Calculated properties

monoclinic Ca3Ba2Si2N6 (C2/m, #12) by an estimate of Ce³⁺'s light (r2SCAN+U ΔSCF and a learned potential's force constants, scaled to measurement) -> est. Ce(III) 5d-to-4f transition energy in emission 1.46 eV
monoclinic Hf3Ba2O8 (C2/m, #12) by an estimate of Ce³⁺'s light (r2SCAN+U ΔSCF and a learned potential's force constants, scaled to measurement) -> est. Ce(III) 5d-to-4f transition energy in emission 3.49 eV
BaLuHO2 (P3221) by an estimate of Ce³⁺'s light (r2SCAN+U ΔSCF and a learned potential's force constants, scaled to measurement) -> est. Ce(III) 5d-to-4f transition energy in emission 1.71 eV
trigonal AlMgLaSiN4 (P31, #144) by an estimate of Ce³⁺'s light (r2SCAN+U ΔSCF and a learned potential's force constants, scaled to measurement) -> est. Ce(III) 5d-to-4f transition energy in emission 2.01 eV
triclinic Sc3LuGd4O12 (P-1, #2), site: Gd1 by an estimate of Ce³⁺'s light (PBEsol ΔSCF and a learned potential's force constants, scaled to measurement) -> est. Ce(III) 5d-to-4f transition energy in emission 1.94 eV
orthorhombic LaBaNaSiO5 (Ima2, #46) by an estimate of Ce³⁺'s light (r2SCAN+U ΔSCF and a learned potential's force constants, scaled to measurement) -> est. Ce(III) 5d-to-4f transition energy in emission 2.31 eV
rhombohedral ScYSr3O6 (R-3c, #167) by an estimate of Ce³⁺'s light (PBEsol ΔSCF and a learned potential's force constants, scaled to measurement) -> est. Ce(III) 5d-to-4f transition energy in emission 1.80 eV
monoclinic Al9Gd6SiO23N (C2, #5), site: Gd1 by an estimate of Ce³⁺'s light (PBEsol ΔSCF and a learned potential's force constants, scaled to measurement) -> est. Ce(III) 5d-to-4f transition energy in emission 1.86 eV